Calculated properties

formula & symmetry & case & functional & remark & result & observed \\
\hline
HfS4Sn & P-3m1, No. 164 & Se substitutional on S (next to 3 Hf), substitution level 1/16 & optB88-vdW & - & calculated largest energy gap near the Fermi level 0.754 eV; calculated energy gap between occupied and unoccupied states 0.754 eV & - \\
AgCrS2 & R3m & (11-20) surface, 3.5 Å film & PBE & - & surface energy σ 0.4 J/m² & - \\
HfO8Si2Ti & Cmmm, No. 65 & neutral F interstitial, 24-atom supercell & LDA & - & total spin moment per cell 1 μB; max. atomic spin moment ms 0.229 μB & - \\
MoSSe3Ta & P3m1, No. 156 & N substitutional on S, substitution level 1/4 & PET-MAD-S 1.6 (machine-learned potential) & doubtful: it includes the strain energy of another functional's geometry & substitution energy E_sub 1.9 eV & - \\
tantalum metal & Im-3m, No. 229 & substitutional In atom, substitution level 1/32 & PET-OMat-S (machine-learned potential) & - & substitution energy E_sub 0.5 eV & - \\
(100)-oriented tungsten digermanide surface & I4/mmm, No. 139 & thickness t = 14.9 Å & r2SCAN & - & work function 4.9 eV & - \\
Li2MnO2 & P-3m1 & (0001) surface, 10.5 Å film & PBEsol & - & VBM depth below vacuum 1.7 eV & - \\
(11-20)-oriented GaInLi3 surface & R3m, No. 160 & thickness t = 9.2 Å & PBEsol & doubtful: it includes the strain energy of another functional's geometry & surface energy σ 0.8 J/m² & - \\
(010)-oriented AuCu3Sn4 surface & C2/m, No. 12 & thickness t = 4.2 Å & r2SCAN & doubtful: it includes the strain energy of another functional's geometry & surface energy σ 0.8 J/m² & - \\
CdRh2Sn & Fm-3m, No. 225 & neutral Sn vacancy defect, 32-atom supercell & WC & doubtful & average DOS within approximately ±0.4 eV of the Fermi level 0.356 states/eV per atom & - \\
Ga3Ta & - & (100) thin film, ≈10 Å thick, Ga → Al substitution at the outermost Ga sites & PBEsol & - & average DOS within approximately ±0.2 eV of the Fermi level 0.407 states/eV per atom & - \\
S6Sn2Zr & C2/m, No. 12 & two-dimensional crystal, 1L & HSE06@PBE & - & EA 5.3 eV & - \\
INaO3 & P2_13, No. 198 & - & r2SCAN & - & directional harmonic mean hole mass ⟨1/mh*⟩⁻¹ 3.746 m0 & - \\
SnGe4C & Cm & - & PBEsol & - & atomic volume 21 Å³/atom & - \\
ordered WS1.5Se0.5 & Pmm2, No. 25 & Re substitutional on W (site 3 of 4), substitution level 1/8 & r2SCAN & doubtful: it includes the strain energy of another functional's geometry & substitution energy E_sub 1.8 eV & - \\
MoS6W2 & Cm, No. 8 & - & PBE+D3(BJ) & - & heat of formation -1.0 eV per atom & - \\
CSiW2 & P6_3/mmc, No. 194 & neutral interstitial C, 32-atom supercell & PBE & - & average DOS within approximately ±0.4 eV of the Fermi level 0.502 states/eV per atom & - \\
zinc-blende AlP & F-43m & (110) surface, 9.7 Å film & PBE & - & calculated band gap Eg 1.0 eV & bulk AlP (F-43m): band gap = 2.5 eV (4 K, excitonic edge of the indirect gap) \\
D03 LaMg3 & - & Ca substitutional on La, substitution level 1/8 & PBEsol & doubtful & substitution energy E_sub 0.2 eV & - \\
(11-20)-oriented ordered Hg0.5Zn0.5Se surface & P3m1, No. 156 & thickness t = 8.5 Å & PBE+D3(BJ) & doubtful: it includes the strain energy of another functional's geometry & surface energy σ 0.3 J/m² & - \\
(001)-oriented rocksalt silver(I) chloride surface & - & thickness t = 11.2 Å & PBE & - & calculated band gap Eg 1.1 eV & bulk AgCl (Fm-3m): band gap = 3.2 eV (298 K) \\
GaIn5Se6 & - & two-dimensional crystal & r2SCAN & doubtful & VBM depth below vacuum 6.1 eV & - \\
Nb3Se8V & P3m1, No. 156 & neutral vanadium antisite on the Nb site (site 3 of 3), 36-atom simulation cell, with respect to the elemental phases & MACE-MPA-0 (machine-learned potential) & doubtful: it includes the strain energy of another functional's geometry & ΔEf 0.3 eV & - \\
AgC2FeO6 & R-3, No. 148 & neutral O vacancy defect, 30-atom simulation cell, with respect to the elemental phases & PBE & not the ground state & ΔEf 3.3 eV & - \\
Li2Sr2CTe & Pmn21 & (100) surface, 4.1 Å film & LDA & - & EA 2.4 eV & - \\
BaNb2O6Sr & P4/mmm, No. 123 & neutral Nb vacancy defect, 30-atom simulation cell, with respect to the elemental phases & PBE & doubtful: it includes the strain energy of another functional's geometry & ΔEf 2.4 eV & - \\
Ga2Th & P6/mmm, No. 191 & - & PBEsol & doubtful & average DOS within approximately ±0.4 eV of the Fermi level 0.304 states/eV per atom & - \\
AlGa2InO6 & R3, No. 146 & - & PBE & - & ΔH_mix relative to GaAlO3 (R-3) and GaInO3 (R-3) 29.34 meV atom⁻¹ & - \\
MgZnO2 & P3m1 & neutral O vacancy (next to 1 Mg and 3 Zn), 36-atom cell & AM05 & - & calculated largest energy gap near the Fermi level 2.189 eV; calculated energy gap between occupied and unoccupied states 2.189 eV & MgZnO2 (alloy, P63mc): band gap = 4.5 eV (film) \\
Ta5NbC6 & P2/m & Ti substituting for Ta (site 3 of 3), 1 in 10 & PBE & - & substitution energy E_sub -0.8 eV & - \\
(110)-oriented Heusler AlRu2Ti surface & Fm-3m, No. 225 & thickness t = 8.5 Å & PBEsol & - & work function 4.7 eV & - \\
half-Heusler RuSbTa & - & neutral Ru antisite on the Sb site, 24-atom supercell & RPBE & doubtful: the moment doesn't fit the electron count, so bands are partly filled on this k-mesh & total spin moment per cell 0.771 μB; max. atomic spin moment ms 0.284 μB & - \\